compound, symmetry, system, theory, volume per atom [Å^3/atom], measured
Cu2AlBSe4, "I-4, no. 82", -, WC, 19, -
InGa5As6, P31m, -, GGA-PBEsol, 23, -
Pd3Si2, "R-3m, no. 166", "biaxial ε_∥ = +2.4%, (0001) plane", TM, 14, -
CaZn3Au4, "P4/mmm, no. 123", -, HSE, 18, -
TeAsCl, "P63mc, no. 186", -, MACE-MPA-0+D3(BJ) (machine-learned potential), 28, -
K4CdAs2, "R-3m, no. 166", P = 2 GPa, LAK, 35, K4CdAs2 (R-3m) at ambient pressure: volume = 38.42 Å³/atom (diffraction)
LuSeF, "P63/mmc, no. 194", -, AM05, 17, -
Hf2CN, P4/nmm, -, DFT-LDA, 12, -